DFT results

DFT (r2SCAN) gives rhombohedral stannous carbonate (SnCO3) [#167] a ΔHf of -1.30 eV per atom. DFT (r2SCAN) gives TmZnIn [P63mc] a ΔHf of -0.55 eV per atom. DFT (r2SCAN) predicts that cubic Au2CuZr [#225] has a ΔHf of -0.39 eV per atom. DFT (r2SCAN) predicts that tetragonal IrPt2Ti [#129] has a ΔHf of -0.75 eV per atom. DFT (r2SCAN) predicts that NaCaAcCl6 [P3] has a ΔHf of -2.64 eV per atom. DFT (r2SCAN) gives rhombohedral Ca2ClCuO2 [#166] a ΔHf of -2.44 eV per atom. r2SCAN+rVV10 predicts that Yb4Sb2O [I4/mmm] has a ΔHf of -1.83 eV per atom. r2SCAN+rVV10 predicts that rhombohedral Bi2O4STh [#166] has a ΔHf of -2.25 eV per atom. DFT (r2SCAN) predicts that tetragonal ordered Mg0.5Zn0.5S [#122] has a ΔHf of -1.30 eV per atom. r2SCAN+rVV10 gives tetragonal Br6SnTh [#84] a ΔHf of -1.47 eV per atom. DFT (r2SCAN) gives orthorhombic ordered W0.75Mo0.25C [#44] a ΔHf of -0.17 eV per atom. DFT (r2SCAN) gives trigonal C5Ga2Ta2Ti4 [#164] a ΔHf of -0.82 eV per atom. HSE06+D3 predicts that tetragonal AlBe2CuTe4 [#82] has a ΔHf of -0.42 eV per atom. r2SCAN+rVV10 predicts that rhombohedral scandium oxyiodide (ScOI) [#166] has a ΔHf of -2.74 eV per atom. DFT (r2SCAN) predicts that EuCo2Al9 [P6/mmm] has a ΔHf of -0.40 eV per atom. DFT (r2SCAN) gives rhombohedral Ca3F2O12Sb4 [#166] a ΔHf of -2.39 eV per atom. DFT (r2SCAN) gives anti-post-perovskite NPV3 a ΔHf of -1.05 eV per atom. DFT (r2SCAN) predicts that tetragonal MnNiZn [#107] has a ΔHf of -0.21 eV per atom. r2SCAN+rVV10 gives tetragonal SbThTi [#139] (spin-restricted) a ΔHf of -0.67 eV per atom. r2SCAN+rVV10 gives tetragonal gadolinium oxide bromide (GdOBr) [#129] a ΔHf of -3.22 eV per atom. DFT (r2SCAN) predicts that OsPtBe2 [Fm-3m] has a ΔHf of -0.36 eV per atom. HSE06+D3 predicts that Hg3UCl12 [P-31m] has a ΔHf of -1.14 eV per atom. DFT (r2SCAN) predicts that trigonal NiS4Zr2 [#164] has a ΔHf of -1.56 eV per atom. DFT (r2SCAN) predicts that orthorhombic CoMoP [#62] has a ΔHf of -0.56 eV per atom. r2SCAN+rVV10 predicts that Pt3Tl [Pm-3m] has a ΔHf of -0.07 eV per atom. r2SCAN+rVV10 gives tetragonal S4Tl2Zn3 [#115] a ΔHf of -0.74 eV per atom. Experiment gives GaP (F-43m) a formation enthalpy of -103 kJ/mol (from red phosphorus, at 298 K, by solution calorimetry in liquid tin). DFT (r2SCAN) predicts that zinc-blende GaP [F-43m] has a ΔHf of -0.53 eV per atom. DFT (PBE) gives hexagonal CoCuLa [#187] a ΔHf of -0.03 eV per atom. DFT (r2SCAN) gives orthorhombic Al3Mo12Si [#47] a ΔHf of -0.28 eV per atom. r2SCAN+rVV10 gives Ca3TlN [Pm-3m] a ΔHf of -0.79 eV per atom. DFT (r2SCAN) predicts that tetragonal AlB2W2 [#127] has a ΔHf of -0.34 eV per atom. DFT (r2SCAN) gives hexagonal CuNb5Sn3 [#193] a ΔHf of -0.17 eV per atom.